{"formula": "Sc4RhGa3(110) surface", "sg": "P4/mmm, tetragonal", "case": "d_slab = 7.0 Å", "xc": "HSE06", "E_vac − E_F [eV]": 4.0}
{"formula": "Ir2BiO6", "sg": "P-31m, trigonal", "xc": "PBEsol", "remark": "not the ground state", "density of states N(E) averaged over approximately E_F ± 0.4 eV [states/eV per atom]": 0.627, "degree of spin polarisation around E_F [%]": -16.52, "max. atomic spin moment m_s [μB]": 0.477}
{"formula": "ZrRhAs(10-10) surface", "sg": "P-62m, hexagonal", "case": "d_slab = 22.9 Å", "xc": "HSEsol", "calculated band gap E_g [eV]": 0.0}
{"formula": "Ga6Te5Se", "sg": "Cm, monoclinic", "xc": "HSEsol", "calculated band gap E_g [eV]": 1.5}
{"formula": "CsNa5Bi2(11-20) surface", "sg": "P3m1, trigonal", "case": "d_slab = 10.9 Å", "xc": "N12-SX", "ionization energy [eV]": 3.0}
{"formula": "InSbS", "sg": "Cm, monoclinic", "case": "nanosheet, 1L", "xc": "HSE12", "remark": "doubtful", "ionization energy [eV]": 7.1}
{"formula": "rutile VO2", "xc": "HSE03", "magnetic moment per atom [μB/atom]": 0.3}
{"formula": "Mg4Bi3", "sg": "I-43d", "case": "neutral Mg-on-Bi antisite, 28-atom cell", "xc": "MGGAC", "density of states N(E) averaged over approximately E_F ± 0.4 eV [states/eV per atom]": 0.282}
{"formula": "YNi2Ga", "sg": "P63/mmc", "xc": "MACE-MPA-0 (machine-learned potential)", "elastic constant C44 [GPa]": 42.94, "ν_VRH": 0.276, "longitudinal sound speed in the polycrystalline material [km s⁻¹]": 4.612, "transverse elastic wave velocity in the polycrystal [km s⁻¹]": 2.567, "Debye temperature from elastic constants [K]": 333.1}
{"formula": "Ba2CoN2(010) surface", "sg": "C2/m, monoclinic", "case": "d_slab = 8.4 Å", "xc": "vdW-DF-cx", "density of states N(E) averaged over approximately E_F ± 0.2 eV [states/eV per atom]": 0.630, "degree of spin polarisation around E_F [%]": -21.87, "max. atomic spin moment m_s [μB]": 0.833}
{"formula": "In3AlN3P(11-20) surface", "sg": "P3m1, trigonal", "case": "d_slab = 7.1 Å", "xc": "HSE06", "ionization energy [eV]": 5.4}
{"formula": "TiCu3O4(010) surface", "sg": "Cm, monoclinic", "case": "d_slab = 4.4 Å", "xc": "PBEsol", "E_vac − E_F [eV]": 5.1}
{"formula": "Hg5SSeTe3", "sg": "Cm, monoclinic", "case": "Cl_Te center (site 3 of 3), sublattice concentration 1/9", "xc": "r2SCAN", "remark": "doubtful: it includes the strain energy of another functional's geometry", "substitutional energy [eV]": -0.5}
{"formula": "Zr2TiGeO8", "sg": "I-4, tetragonal", "case": "neutral Zr_i center, cell size N_atoms = 24", "xc": "TASK", "net spin magnetic moment per cell [μB]": 0.000, "max. atomic spin moment m_s [μB]": 0.903}
{"formula": "CaMg2S3", "sg": "P-3m1, trigonal", "xc": "PET-MAD-S 1.6 (machine-learned potential)", "remark": "without LO-TO splitting", "highest optical phonon frequency at Γ [1/cm]": 377}
{"formula": "NaAlPH", "sg": "P63mc, hexagonal", "xc": "DD-r2SCANH", "calculated width of the largest electronic gap close to E_F [eV]": 3.784, "calculated ε(lowest unoccupied) − ε(highest occupied) [eV]": 3.784}
{"formula": "AgF2", "sg": "Immm, orthorhombic", "xc": "r2SCAN+D3(BJ)", "volume per atom [Å^3/atom]": 14, "experiment": "AgF2 (Pbca): volume 13.80 Å³/atom (diffraction)"}
{"formula": "Nb3Mo4", "sg": "R3m, rhombohedral", "xc": "HSE06", "density of states N(E) averaged over approximately E_F ± 0.4 eV [states/eV per atom]": 0.470}
{"formula": "Hf2NiZnN(101) surface", "sg": "P4/nmm, tetragonal", "case": "d_slab = 13.0 Å", "xc": "r2SCAN", "density of states N(E) averaged over approximately E_F ± 0.2 eV [states/eV per atom]": 0.522}
{"formula": "Mg2NbPd3(101) surface", "sg": "P4/mmm, tetragonal", "case": "d_slab = 8.5 Å", "xc": "r2SCAN", "γ_surf [J/m^2]": 1.7}
{"formula": "BaY2O4", "sg": "Fd-3m, cubic", "case": "neutral V_O center, 28-atom supercell, elemental reference states", "xc": "HSE06", "remark": "doubtful: it includes the strain energy of another functional's geometry", "formation enthalpy [eV]": 6.3}
{"formula": "SrAuAs(11-20) surface", "sg": "P63/mmc, hexagonal", "case": "d_slab = 6.7 Å", "xc": "HISS", "calculated minimum direct band gap [eV]": 0.453}
{"formula": "orthorhombic CuGeO3", "case": "Al_Cu center, sublattice concentration 1/8", "xc": "HSE06+D3(BJ)", "remark": "not the ground state; doubtful: the moment doesn't fit the electron count, so bands are partly filled on this k-mesh", "calculated width of the largest electronic gap close to E_F [eV]": 2.888, "calculated ε(lowest unoccupied) − ε(highest occupied) [eV]": 0.000, "net spin magnetic moment per cell [μB]": 6.25, "max. atomic spin moment m_s [μB]": 0.779, "experiment": "undoped CuGeO3 (orthorhombic chain germanate, Pmma): band gap 3.5 eV (optical absorption)"}
{"formula": "Ru2IrO6", "case": "film, in (0001) orientation,, ≈8-Å-thick layer, film plane {111} in the underlying cubic frame", "xc": "LDA", "E_vac − E_F [eV]": 5.6}
{"formula": "Sc3Rh2(0001) surface", "sg": "P-3m1, trigonal", "case": "d_slab = 16.6 Å", "xc": "r2SCAN+rVV10", "E_vac − E_F [eV]": 2.9}
{"formula": "TaMoNiAl", "sg": "F-43m, cubic", "xc": "HSE06", "remark": "doubtful: the average over energy may be far from the value at the Fermi level itself, and can even change the other way", "density of states N(E) averaged over approximately E_F ± 0.4 eV [states/eV per atom]": 0.204}
{"formula": "KScTe4", "sg": "P4/nbm, tetragonal", "xc": "PBEsol", "density of states N(E) averaged over approximately E_F ± 0.4 eV [states/eV per atom]": 0.301, "Voigt–Reuss–Hill shear modulus [GPa]": 17.84, "Young's modulus E in the Hill approximation [GPa]": 45.12, "elastic constant C11 [GPa]": 73.28, "elastic constant C12 [GPa]": 45.40, "elastic constant C13 [GPa]": 11.07}
{"formula": "RuCu3Al4", "sg": "P4/mmm, tetragonal", "xc": "PBEsol", "density of states N(E) averaged over approximately E_F ± 0.4 eV [states/eV per atom]": 0.343}
{"formula": "MgIn2Ga2(100) surface", "sg": "P4/mbm, tetragonal", "case": "d_slab = 10.8 Å", "xc": "PBEsol", "γ_surf [J/m^2]": 0.7}
{"formula": "Ca5Mg(11-20) surface", "sg": "P-6m2, hexagonal", "case": "d_slab = 3.8 Å", "xc": "PBEsol", "E_vac − E_F [eV]": 2.8}
{"formula": "Ga2SeS", "case": "sheet", "xc": "r2SCAN+D4", "ionization energy [eV]": 6.2}
{"formula": "NbPt7", "sg": "C2/m", "case": "neutral Nb-on-Pt antisite (next to 12 Pt), 32-atom cell, Pt-rich", "xc": "OFR2", "remark": "doubtful: it includes the strain energy of another functional's geometry", "formation enthalpy [eV]": 0.7}